DFT results

Cr7C3 in Pnma by rVV10 -> lattice parameter a 4.528 Å, unit-cell edge length b 6.942 Å, unit-cell parameter c 12.134 Å; vs measured: a = 4.526, b = 7.01, c = 12.142 Å (diffraction, on the paper's own axes)
B31 nickel monosilicide by PBE0 -> lattice parameter a 5.094 Å, unit-cell edge length b 3.353 Å, unit-cell parameter c 5.506 Å; vs measured: a = 5.182, b = 3.334, c = 5.619 Å (powder X-ray diffraction, on the paper's own axes)
orthorhombic LuNiSi3 (lutetium nickel silicide) in #65 by vdW-DF2 -> lattice parameter a 3.996 Å, unit-cell edge length b 21.119 Å, unit-cell parameter c 4.007 Å
hcp cadmium metal in #194 by revPBE+D3 -> lattice parameter a 2.987 Å, unit-cell parameter c 5.386 Å; vs measured: a = 2.979, c = 5.616 Å (hcp, polycrystal, 298 K, powder x-ray diffraction)